* MgTiRhAl [F-43m]: r2SCAN atomic volume 15.1 Å^3/atom
* tetragonal AlYSn$_2$ [I4/mmm, #139]: HSE06 minimum optical phonon frequency ω$_{min}$ at the Γ point (imaginary modes negative) 66.51 1/cm
* tetragonal Sr$_2$Ca$_2$Sb$_2$S [I4/mmm, #139]: LDA formation enthalpy -1.43 eV/atom
* YScIn2N4 [Pmm2]: DD-RSH-CAM calculated energy gap 2.42 eV
* tetragonal PtSe [P4$_2$/mmc, #131]: HSE06 calculated energy gap 0.92 eV
* Sc3CoAl3SiGe [P-6]: SCAN N(E) within ~0.4 eV of E$_F$ 0.325 states/eV per atom
* BeHgMg$_2$Te$_6$Zn$_2$ [C2, monoclinic]: HSE06 calculated density 5.291 g cm⁻³, ⟨d$_{NN}$⟩ 2.618 Å, lattice parameter a 6.222 Å, lattice constant b 18.70 Å, lattice parameter c 6.228 Å, β (conventional cell) 90.10 degrees
* hexagonal TaB$_2$, +2.4% (10-10) biaxial strain: PBEsol atomic volume 9.4 Å^3/atom; vs expt.: unstrained TaB2 (P6/mmm): volume 8.98 Å³/atom (diffraction)
* orthorhombic CsRbK$_2$Zn$_2$O$_4$ [Amm2, #38]: r²SCAN+D3(BJ) electron effective mass 0.60 m₀
* NbMoAl [Imma]: PET-OMat-S (machine-learned potential) atomic volume 16.6 Å^3/atom
* Mn2GaSi [P4/mmm]: r2SCAN net spin moment 1.23 Bohr magnetons per atom
* rhombohedral SrCaAsI [R3m, #160]: PBEsol static k value 12.4
* cubic TiMnCoGe [F-43m, #216]: GAM atomic volume 12.0 Å^3/atom
* tetragonal ScRhPtIn [I-4m2, #119]: PBEsol atomic volume 16.5 Å^3/atom
* ilmenite-type ZnSnO3 [R-3], +1.2% uniaxial strain along [0001]: r2SCAN strain energy per atom 0.935 meV/atom, σ (uniaxial, tension positive) 2.202 GPa
* monoclinic HfSnS$_3$Se [Cm, #8]: rVV10 (remark: doubtful: it relaxed to a cell whose proportions differ from the given one's by over 8%) minimum optical phonon frequency ω$_{min}$ at the Γ point (imaginary modes negative) 21.92 1/cm